Experimentally, ZrO2 (monoclinic, P21/c) has a smallest direct gap of 5.3 eV (electron energy loss spectroscopy). ZrO₂ (zirconium oxide) [Pbcn] was studied in PBEsol0, where its calculated direct gap Eg,dir equals 6.592 eV.